TiZrS4 (space group P-3m1)
functional: DFT (PBE)
remark: doubtful: it includes the strain energy of another functional's geometry
enthalpy of formation: -1.39 eV atom⁻¹

GeSi$_{2}$N$_{4}$ (space group P2$_{1}$/m, monoclinic), +1% biaxial strain parallel to (100)
functional: DFT (PBE)
V/N: 11.4 Å³/atom

Li$_{2}$TaNbO$_{6}$ (space group R3, rhombohedral)
functional: DFT (PBEsol)
calculated min. direct gap: 3.524 eV

Ga$_{5}$N$_{2}$As$_{3}$ (space group Imm2, orthorhombic), at a pressure of 12 GPa
functional: DFT (PBEsol)
V/N: 15.6 Å³/atom

MoCrB8 (space group C2/m), -1.6% uniaxial strain along [010]
functional: DFT (PBEsol)
V/N: 7.8 Å³/atom

Ge$_{3}$Si$_{7}$ (space group Imm2, orthorhombic), -1.6% biaxial strain parallel to (001)
functional: DFT (PBEsol)
E$_{strained}$ − E$_{unstrained}$: 5.429 meV atom⁻¹
mean biaxial stress (tension positive): -2.671 GPa

Cd$_{5}$ZnSSe$_{5}$ (space group Pm, monoclinic), +1.2% strain applied along the [010] axis
functional: DFT (PBE)
calculated band gap: 0.52 eV

layered LiCoO2 (space group R-3m)
functional: SevenNet-0 (machine-learned potential)
remark: without LO-TO splitting
top zone-centre optical mode: 503 1/cm
measured: highest zone-centre phonon = 595 cm⁻¹ (rhombohedral layered, Raman spectroscopy)

Ti$_{2}$SiO$_{6}$ (space group C2, monoclinic), -2% strain applied along the [001] axis
functional: DFT (r2SCAN)
remark: doubtful
harmonic mean of the directional hole effective masses: 2.148 m_0

TaNbCN (space group P3m1, trigonal)
functional: PET-MAD-S 1.6 (machine-learned potential)
frequency of the lowest Γ-point optical mode (negative values denote imaginary frequencies): 144.9 1/cm

SnTiO$_{2}$Se (space group Pmm2, orthorhombic), at a pressure of 5 GPa
functional: PET-MAD-S 1.6 (machine-learned potential)
V/N: 15.8 Å³/atom

WS$_{2}$ (space group Pa$\bar{3}$, cubic)
functional: rev-vdW-DF2
v$_{t}$ (polycrystal): 2.729 km s⁻¹
elastic Debye temperature θ$_{D}$: 353.6 K
measured: WS2 (2M (monoclinic, 1T' layers), C2/m): Debye temperature = 213.4 K (powder, calorimetric, heat capacity)

HgZnSSe (space group R3m, rhombohedral), at a pressure of 4 GPa
functional: Stillinger-Weber (force field)
V/N: 22.5 Å³/atom

corundum V2O3 (space group R-3c), -1.2% uniaxial strain along [0001]
functional: DFT (PBEsol)
V/N: 9.3 Å³/atom
measured: unstrained V2O3 (R-3c): volume = 9.91 Å³/atom (diffraction)

Pb2TiSnO6 (space group I4mm)
functional: DFT (LDA)
harmonic mean of the directional hole effective masses: 0.589 m_0

orthorhombic PtGe, +0.5% biaxial strain parallel to (001)
functional: DFT (PBE)
calculated band gap: 0.00 eV
measured: unstrained PtGe (B31, Pnma): band gap = 0 eV (a metal, no gap)

LiBr (space group F$\bar{4}$3m, cubic)
functional: PET-OMAD-S+D3(BJ) (machine-learned potential)
Voigt–Reuss–Hill shear modulus: 5.84 GPa
Young's modulus (Voigt–Reuss–Hill average): 16.17 GPa
energy relative to the rock-salt phase: 58.43 meV atom⁻¹
polycrystalline Poisson's ratio ν (Hill average): 0.384
polycrystalline longitudinal sound velocity: 3.157 km s⁻¹
v$_{t}$ (polycrystal): 1.369 km s⁻¹
measured: LiBr (NaCl structure, Fm-3m): Young's modulus = 37.67 GPa (polycrystal, 298 K, Voigt-Reuss-Hill average of single-crystal constants, from single-crystal elastic constants), Poisson's ratio = 0.255 (polycrystal, 298 K, Voigt-Reuss-Hill average of single-crystal constants, from single-crystal elastic constants); LiBr (rock salt, Fm-3m): shear modulus = 14.7 GPa (300 K, Hill average of single-crystal elastic constants, ultrasonic pulse), longitudinal speed of sound = 3.613 km/s (300 K, Hill average of single-crystal elastic constants, ultrasonic pulse), transverse speed of sound = 2.083 km/s (295 K, Hill average of single-crystal elastic constants, ultrasonic pulse)

BiF$_{3}$ (space group Pm$\bar{3}$m, cubic)
functional: GW (G0W0@PBE)
calculated min. direct gap: 4.901 eV

Ga$_{3}$Ti$_{2}$AlO$_{9}$ (space group P$\bar{3}$m1, trigonal)
functional: MACE-MPA-0 (machine-learned potential)
V/N: 12.4 Å³/atom

Cd$_{3}$ZnSe$_{4}$ (space group P3m1, trigonal)
functional: HSE06@PBE
calculated band gap: 1.35 eV

HfTiV2O8 (space group Pm), -2% biaxial strain in the (001) plane
functional: DFT (PBEsol)
a-axis length: 5.742 Å
unit-cell edge length b: 3.722 Å
cell parameter along the c axis: 9.184 Å
ρ$_{calc}$: 3.860 g/cm³
average nearest-neighbor distance ⟨d$_{NN}$⟩: 1.822 Å
shortest Hf nearest-neighbour distance: 1.912 Å

delafossite LuAgO2 (space group R-3m), +1.5% uniaxial strain along [11-20], other dimensions held
functional: PET-OMat-S (machine-learned potential)
E$_{strained}$ − E$_{unstrained}$: 1.999 meV atom⁻¹
uniaxial stress (tension positive): 2.721 GPa

SnWO$_{5}$ (space group I4mm, tetragonal)
functional: DFT (PBE)
a-axis length: 5.342 Å
cell parameter along the c axis: 9.378 Å
ρ$_{calc}$: 4.746 g/cm³
average nearest-neighbor distance ⟨d$_{NN}$⟩: 1.872 Å
shortest W nearest-neighbour distance: 1.807 Å
longest W–neighbour distance in the first coordination sphere: 1.872 Å

rutile VO2 (space group P42/mnm), +1.2% uniaxial strain along [001]
functional: DFT (PBE)
calculated band gap: 0.00 eV
measured: unstrained VO2 (phase not stated): band gap = 0.67 eV (semiconducting state, below transition)